First-principles data

- ordered In0.5Al0.5As0.5Sb0.5 [P3m1], (11-20) slab, film thickness 10.8 Å: DFT-LDA calculated smallest direct gap 0.857 eV
- monoclinic AlGaO3, (100) slab, film thickness 11.5 Å: DFT (PBE) calculated smallest direct gap 3.336 eV; vs observed: AlGaO3 (alloy, R-3c): band gap 6.45 eV (film, XPS energy-loss onset)
- Hg2MgS2Se [P3m1], (11-20) slab, film thickness 6.4 Å: HSE06@PBE calculated smallest direct gap 2.137 eV
- sodium copper chloride (NaCuCl2) [P3m1], (11-20) slab, film thickness 6.1 Å: HSE06 hybrid DFT calculated smallest direct gap 3.965 eV